With GFN1-xTB (tight binding), we obtain for Ga3Al4P4As3 (space group R3m) (remark: without LO-TO splitting) a top optical phonon of 414 cm-1.
With PET-OMat-S (machine-learned potential), we obtain for a free-standing 2D crystal of GaTe (biaxially strained in plane by +0.75%) (remark: without LO-TO splitting) a top optical phonon of 266 cm-1.
With MACE-MPA-0 (machine-learned potential), we obtain for Fe5Pt3 (space group #229) (remark: without LO-TO splitting) a top optical phonon of 248 cm-1.
Calculations on Mn4SnN4 (space group P-43m) with PET-OMat-S (machine-learned potential) (remark: without LO-TO splitting) yield a top optical phonon of 610 cm-1.
With PET-OMAD-S (machine-learned potential), we obtain for a free-standing 2D crystal of BN (remark: without LO-TO splitting) a top optical phonon of 1339 cm-1.
With PBE+D3(BJ), we obtain for 2H-WSSe (space group #186) ((0001) biaxial strain, ε = +1%) (remark: without LO-TO splitting) a top optical phonon of 412 cm-1. As measured, WSSe (P3m1) has a highest zone-centre phonon of 422 cm⁻¹ (film, 1 layer, 10 K, Raman).
Calculations on ZnSiN2 (space group R3m) with PBE+D3(BJ) (remark: without LO-TO splitting) yield a top optical phonon of 1006 cm-1.
Calculations on ZrNiSn half-Heusler ((001) biaxial strain, ε = -2%) with PBEsol (remark: without LO-TO splitting) yield a top optical phonon of 243 cm-1.